Simulation summary

| formula | symmetry | case | theory | remark | result | measured |
|---|---|---|---|---|---|---|
| ZrPdPtSiGe | C222 | 2/2 superlattice | r2SCAN | - | mean bond length at the Ge site for 5-fold coordination 2.445 Å | - |
| CoNi₃Al₂ | Cm | - | PBEsol | - | density of electronic states g(E) within roughly 0.4 eV on either side of the Fermi level 0.874 states/eV per atom; spin polarisation of the electronic states near the Fermi level -20.93 %; max. atomic spin moment m_s 0.838 μ_B | - |
| CuAsSe | Pnma | - | HSE06 | doubtful: it includes the strain energy of another functional's geometry | formation energy from the elements -0.22 eV/atom | - |
| TaNb₃Co₂Ni₂ | I4mm | 1/1 superlattice | N12 | - | theoretical E_g 0.00 eV | - |
| GaAlSeS | - | sheet, two layers, turned 180°, Se over Se | r2SCAN+D3(BJ) | doubtful | valence band maximum below the vacuum level 5.09 eV | - |
| CaRhSi | P4/nmm | - | r2SCAN | - | mean atomic volume 19.6 Å3/atom | - |
| AgCd₅ | P4/mmm | - | PBEsol | - | density of electronic states g(E) within roughly 0.4 eV on either side of the Fermi level 0.347 states/eV per atom | - |
| Pt₃Cu₂ | R3̄m | - | r2SCAN | - | mean atomic volume 14.0 Å3/atom | - |
| Heusler Co₂FeGa | - | - | r2SCAN | - | formation energy from the elements -0.27 eV/atom | formation enthalpy -103.2 kJ/mol (powder, 298 K, high-temperature direct synthesis calorimetry) |
| Ir₂SnGe | Pmma | 1/1 superlattice | r2SCAN | - | mean atomic volume 18.0 Å3/atom | - |
| Ag2SnAs2 | P-3m1 | - | SevenNet-0 (machine-learned potential) | - | formation energy from the elements 0.04 eV/atom | - |
| MnTe (manganese monotelluride) | Fm3̄m | - | PBEsol | not the ground state | magnetic moment per atom 2.11 Bohr magnetons per atom | - |
| WB₂ (tungsten diboride) | R3̄m | - | r2SCAN | - | mean atomic volume 9.2 Å3/atom | WB2 (P6/mmm): volume 8.03 Å³/atom (diffraction) |
| Cu₂C₂N₂SeS | Pm | 3/3 superlattice | PBEsol | - | direction-averaged hole mass m_h (harmonic mean) 0.569 m_0 | - |
| AlGaS₂Te | Imm2 | 1/1 superlattice | LDA | - | onset energy of strong light absorption (abs. coeff. 10/μm) 2.588 eV; spectral reflectance at 589 nm 27.93 %; n at 589 nm 3.239; extinction coefficient at 589 nm 0.087; n at 193 nm 2.029; extinction coefficient at 193 nm 2.020 | - |
| PdAuIn₃ | P2/c | 2/2 superlattice | r2SCAN | - | mass density 10.13 g/cc; mean NN distance 2.760 Å; a-axis lattice constant 5.651 Å; cell parameter along the b axis 9.255 Å; cell parameter along the c axis 8.120 Å; cell angle beta (conventional cell) 90.91 degrees | - |